{"formula": "AgAuGa2O4", "sg": "P-6m2", "xc": "GGA-PBEsol", "cell volume per atom [Å^3/atom]": 11.9}
{"formula": "monoclinic RuCo2NiSi8", "sg": "C2/m", "case": "-1% isotropic strain within the (010) plane", "xc": "SevenNet-0 (machine-learned potential)", "cell volume per atom [Å^3/atom]": 13.5}
{"formula": "monoclinic Rb2Mg8YLuSb8", "sg": "C2/m", "case": "-2% isotropic strain within the (001) plane", "xc": "GGA-PBEsol", "cell volume per atom [Å^3/atom]": 28.2}
{"formula": "tetragonal Hf3Si5C8", "sg": "P-4", "xc": "rSCAN", "cell volume per atom [Å^3/atom]": 12.2}
{"formula": "Lu4Ti3O12", "sg": "R-3", "xc": "rev-vdW-DF2", "cell volume per atom [Å^3/atom]": 11.1}
{"formula": "cubic CSiO4", "sg": "F-43m", "xc": "GGA-PBE", "cell volume per atom [Å^3/atom]": 13.6}
{"formula": "rhombohedral AgAuCl2", "sg": "R-3m", "xc": "GGA-PBE", "cell volume per atom [Å^3/atom]": 22.0}
{"formula": "hexagonal NiCu", "sg": "P-6m2", "xc": "EAM (force field)", "cell volume per atom [Å^3/atom]": 11.5}
{"formula": "tetragonal ScCu4Al8", "sg": "I4/mmm", "xc": "PET-MAD-S 1.6 (machine-learned potential)", "cell volume per atom [Å^3/atom]": 14.5}
{"formula": "rhombohedral MoRe3S4Te4", "sg": "R3m", "case": "-3% isotropic strain within the (0001) plane", "xc": "SevenNet-l3i5 (machine-learned potential)", "cell volume per atom [Å^3/atom]": 21.8}
{"formula": "Cd5S3Se2", "sg": "R3m", "case": "+1% biaxial strain in the (0001) plane", "xc": "DFT-LDA", "cell volume per atom [Å^3/atom]": 25.9}
{"formula": "hexagonal SnGe3", "sg": "P6_3mc", "case": "+0.5% isotropic strain within the (0001) plane", "xc": "MACE-MPA-0 (machine-learned potential)", "cell volume per atom [Å^3/atom]": 26.5}
{"formula": "rutile SnO2", "sg": "P42/mnm", "lab value": "volume 11.92 Å³/atom (diffraction)", "xc": "PBEsol+U", "cell volume per atom [Å^3/atom]": 12.2}
{"formula": "orthorhombic NiCu3", "sg": "Cmmm", "case": "under 6 GPa pressure", "xc": "AM05", "cell volume per atom [Å^3/atom]": 10.7}
{"formula": "eta-Cu2In", "xc": "rev-vdW-DF2", "cell volume per atom [Å^3/atom]": 15.2}
{"formula": "SnSiO4", "sg": "Cmmm", "case": "-0.5% uniaxial strain along [001]", "xc": "PET-OMat-S (machine-learned potential)", "cell volume per atom [Å^3/atom]": 10.2}
{"formula": "zinc-blende GaSb", "xc": "PBE+D3", "cell volume per atom [Å^3/atom]": 29.4}
{"formula": "trigonal Au3Bi2", "sg": "P-3m1", "xc": "GGA-PBEsol", "cell volume per atom [Å^3/atom]": 24.5}
{"formula": "rhombohedral ZrSi4C3Ge2", "sg": "R3m", "case": "under 6 GPa pressure", "xc": "DFT-LDA", "remark": "doubtful: the cells may differ in a second way, such as a distortion that only some of them made, so their differences needn't come from the stated change", "cell volume per atom [Å^3/atom]": 13.0}
{"formula": "hexagonal CoZnO2", "sg": "P-6m2", "xc": "vdW-DF-cx", "cell volume per atom [Å^3/atom]": 11.1}
{"formula": "AuAgTe4", "sg": "P2/c", "case": "-0.75% uniaxial strain along [010]", "lab value": "unstrained AuAgTe4 (P2/c): volume 27.76 Å³/atom (diffraction)", "xc": "GGA-PBEsol", "cell volume per atom [Å^3/atom]": 26.7}
{"formula": "SnSi3", "sg": "P2/m", "xc": "CHGNet 0.3.0 (machine-learned potential)", "cell volume per atom [Å^3/atom]": 23.8}
{"formula": "monoclinic Sb8Te3Se9", "sg": "Pm", "case": "uniaxial strain ε = +0.5% along [010]", "xc": "PBE+D3(BJ)", "cell volume per atom [Å^3/atom]": 27.7}
{"formula": "rhombohedral InGa2P3", "sg": "R3", "case": "under 1.5 GPa pressure", "xc": "PET-OMAD-S (machine-learned potential)", "cell volume per atom [Å^3/atom]": 21.4}